Computed values

GGA-PBE gives BaBiSr in Imm2 a lattice constant a of 5.257 Å, a lattice constant b of 5.291 Å, a lattice constant c of 18.69 Å, a density of 5.544 g/cm³, a mean distance to the nearest neighbour of 3.537 Å and a shortest distance from Bi to its first shell of neighbours of 3.493 Å.
When GaTe (P63/mmc) is measured, the smallest direct gap is 1.45 eV (film, optical transmission). PBE+D3(BJ) predicts that gallium telluride in P6<sub>3</sub>mc (remark: doubtful: the gap is so narrow that the bands may be crossed or inverted) has a calculated smallest direct gap of 0.498 eV.
GGA-PBE gives CHf<sub>4</sub>P<sub>4</sub> in I4/mmm (-3.6% (001) biaxial strain) a volume of 23.0 Å³ per atom.
SevenNet-l3i5+D3(BJ) (machine-learned potential) predicts that ScCdInO4 in R3m has a bulk modulus of 138 GPa.